TaBr4F (space group I4/m)
functional: r2SCAN+rVV10
mean atomic volume: 28.1 A^3/atom

Zn2P2Se6 (space group R-3)
functional: r2SCAN+rVV10
mean atomic volume: 22.8 A^3/atom

Mg4Mn5(AsO4)6 (space group C2)
functional: r2SCAN+U
mean atomic volume: 11.8 A^3/atom

cubic molybdenum monocarbide
functional: DFT (PBE)
mean atomic volume: 10.4 A^3/atom

Cs4Cd2I3Br5 (space group P1)
functional: r2SCAN+rVV10
mean atomic volume: 43.1 A^3/atom

EuAg2Si2 (space group I4/mmm)
functional: DFT (PBE)
mean atomic volume: 19.6 A^3/atom
measured: volume = 19.48 Å³/atom (diffraction)

Li9Mn4Ti3O16 (space group P-1)
functional: r2SCAN meta-GGA
mean atomic volume: 9.1 A^3/atom

Mn3W2Br12 (space group P2/m)
functional: r2SCAN+U+rVV10
mean atomic volume: 28.7 A^3/atom